## ordered CsNa0.5Li0.5Te0.25Se0.75 [Fmm2], pressurized to 1.5 GPa
HSE06 hybrid DFT results
theoretical band-gap energy: 3.29 eV

## Pb3Ta2O8 [R-3m], at the lattice parameters of Ba3Ta2O8
r2SCAN meta-GGA results
lowest optical-branch frequency at the BZ center (negative for an imaginary mode): -55.12 cm⁻¹

## Lu2In2S [R-3m]
SevenNet-l3i5 (machine-learned potential) results
heat of formation: -0.85 eV/atom

## CaHgZn2Te4 [I-4]
GGA-PBEsol results
remark: doubtful
static relative permittivity: 12.9

## BeZn2 [I4/mmm]
GGA-PBEsol results
remark: doubtful
mean carrier speed at the Fermi energy: 10.78 10⁵ m/s

## La4N2S3 [C2/c], under uniaxial strain of +3% in the [010] direction
PET-MAD-S 1.6 (machine-learned potential) results
volume per atom: 23.9 Å³ per atom

## Zr4Al5B3 [P-6m2]
PET-OMAD-S (machine-learned potential) results
volume per atom: 14.9 Å³ per atom

## HfIr2 [Cmmm]
vdW-DF-C09 results
DOS near EF (about ±0.2 eV): 0.602 states/eV per atom

## Ti2InSi [P4/mmm]
WC results
heat of formation: -0.41 eV/atom

## Rb2ThAu2Te4 [C2/m], at the lattice parameters of K2ThAu2Te4
r2SCAN meta-GGA results
remark: without LO-TO splitting
maximum zone-center phonon frequency (no LO-TO splitting): 151 cm⁻¹

## ordered Sn0.6Ge0.4S2 [P-3m1], -2.4% (0001) biaxial strain, out-of-plane dimension fixed
vdW-DF3-opt1 results
strain energy: 14.27 meV per atom
average in-plane stress (σxx + σyy)/2 (tensile > 0): -4.601 GPa

## Ni2B [I4/mcm], +2% biaxial strain in the (001) plane
r2SCAN meta-GGA results
volume per atom: 8.7 Å³ per atom
experimental value: unstrained Ni2B (I4/mcm): volume 8.82 Å³/atom (diffraction)

## ordered Hf0.5Ti0.5NiW [Imm2]
DFT-LDA results
remark: doubtful: it includes the strain energy of another functional's geometry
formation energy referenced to the F-43m phases of HfTiNi4 and HfTiW4: 142.5 meV per atom

## PbSiP2 [I-42d]
r2SCAN meta-GGA results
remark: without LO-TO splitting
maximum zone-center phonon frequency (no LO-TO splitting): 491 cm⁻¹

## LiAgCl2 [I-42d]
SevenNet-l3i5+D3(BJ) (machine-learned potential) results
remark: without LO-TO splitting
maximum zone-center phonon frequency (no LO-TO splitting): 364 cm⁻¹

## SrNiPtZn2 [Cmcm]
HSE06 hybrid DFT results
remark: doubtful
DOS near EF (about ±0.2 eV): 0.233 states/eV per atom

## ordered Mg0.6Zn0.4O [R-3m], (0001) in-plane biaxial strain of -0.8%
HSE06 hybrid DFT results
theoretical minimum direct band gap: 4.779 eV

## Ba2NiLi [R3m]
HSE06 hybrid DFT results
DOS near EF (about ±0.2 eV): 0.925 states/eV per atom
mean carrier speed at the Fermi energy: 2.832 10⁵ m/s

## ordered Sn0.375Si0.125Ge0.5 [Cm]
r2SCAN meta-GGA results
remark: without LO-TO splitting
maximum zone-center phonon frequency (no LO-TO splitting): 344 cm⁻¹

## ordered CuIn0.5Ga0.5S2 [I-4]
GGA-PBEsol results
remark: without LO-TO splitting
maximum zone-center phonon frequency (no LO-TO splitting): 339 cm⁻¹

## Ag2HgSiS2Se2 [Fmm2]
r²SCAN+SOC results
electron effective mass: 0.13 m0

## BaCuInSn2 [Imm2]
PET-MAD-S 1.6 (machine-learned potential) results
compression modulus: 51 GPa

## NbPO5 (niobium oxide phosphate) [P4/nmm], (100) in-plane biaxial strain of +1.6%
SevenNet-0+D3(BJ) (machine-learned potential) results
lowest optical-branch frequency at the BZ center (negative for an imaginary mode): 25.39 cm⁻¹

## TiAuB [Cmcm], at the lattice parameters of TiCuB
r2SCAN meta-GGA results
average nearest-neighbour interatomic distance: 2.042 Å
mean distance between the gold site and the 10 closest atoms: 2.626 Å